Benchmark for DyZn5 (P6/mmm)

Volume
- calculated, r2SCAN: 16.45 Å³/atom
- calculated, r2SCAN+rVV10: 16.22 Å³/atom
- expt.: 17.75 Å³/atom (diffraction)